Simulation summary

HSE06@PBE predicts that WMoS2Se2 [Pm] (remark: doubtful: the step to a band edge, which was taken from another method's bands, may not hold here) has a theoretical widest gap near the Fermi level of 1.263 eV and a theoretical gap between filled and empty levels of 1.263 eV. As measured, WMoS2Se2 (alloy, P63/mmc) has an optical gap of 1.74 eV (nanostructure, UV-Vis absorbance).
r2SCAN+D3(BJ) predicts that a neutral F vacancy in LiF2H [R-3m] (under -2% of biaxial strain in the (0001) plane (on the ordered crystal's own axes), 32-atom cell) has a net spin moment of the cell of 1 μB and a largest spin moment on one atom of 0.222 μB.
PBEsol predicts that a Ge atom occupying a Co lattice site in nickel cobalt sulphide (NiCo2S4) [I41/amd] (sublattice concentration 1/8) has a lattice constant a of 6.560 Å, a lattice constant c of 9.282 Å, a mean distance from the doped site to its 6 nearest neighbours of 2.364 Å and a change in volume per atom of 2.677 %.
HSEsol predicts that HfSn3Si2Ge2O16 [Pmm2] has a theoretical band gap of 3.15 eV.
PBE predicts that the rutile stannic oxide (100) surface [P42/mnm] (9.7 Å thick film) has an ionization energy of 7.99 eV. In experiments on SnO2 (P42/mnm), the ionisation energy is 7.9 eV (valence band maximum relative to vacuum).
PBE+D3(BJ) predicts that the ordered Sn0.5Ge0.5O2 (100) surface [P-421m] (9.2 Å thick film) (remark: doubtful: it includes the strain energy of another functional's geometry) has a surface energy of 1.30 J/m2.
r2SCAN predicts that a neutral Al vacancy defect (site 2 of 3) in MgAl2 [Cmmm] (36 atoms per supercell) has a mean outward shift of the defect site's first shell of neighbours of -0.020 Å and a largest shift of a host atom of 0.179 Å.
revPBE predicts that the t-zirconium oxide (100) surface (9.0 Å thick film) has an ionization energy of 4.84 eV.
PET-OMAD-S (machine-learned potential) predicts that CuSn4 [Ccce] has a lowest optical phonon at the zone centre (negative if imaginary) of 35.87 cm⁻¹.
PBEsol gives the full-Heusler Co2MnGa (110) surface (6.0 Å thick film) a density of states within about 0.2 eV of the Fermi level of 0.948 states/eV per atom, a spin polarisation near the Fermi level of 4.57 % and a largest spin moment on one atom of 3.205 μB.
r2SCAN+D3(BJ) gives In2SeS [R3m] (remark: doubtful: it includes the strain energy of another functional's geometry) an energy of formation of -0.70 eV/atom.
r2SCAN gives Sr6GaN5 [P63/mcm] a lattice constant a of 6.671 Å and a lattice constant c of 12.99 Å. Measurements on it find a = 6.667, c = 13 Å (173 K, diffraction).
PBE+D3 gives NaSrP [P-62m] a theoretical band gap of 1.32 eV.
PBE predicts that a Hf atom occupying a Ta lattice site (3-fold site) in Ta2Nb2C3 [R3m] (sublattice concentration 1/8) (remark: doubtful: it includes the strain energy of another functional's geometry) has a substitution energy of -0.46 eV.
PET-OMat-S (machine-learned potential) gives TaNbN2 [P-6m2] a volume of 10.8 Å³/atom.
SevenNet-0 (machine-learned potential) predicts that a neutral In vacancy defect (next to 2 As and 2 P) in In3PAsSb [Imm2] (vs. pure elements, 30 atoms/cell) has a defect formation energy of 2.15 eV.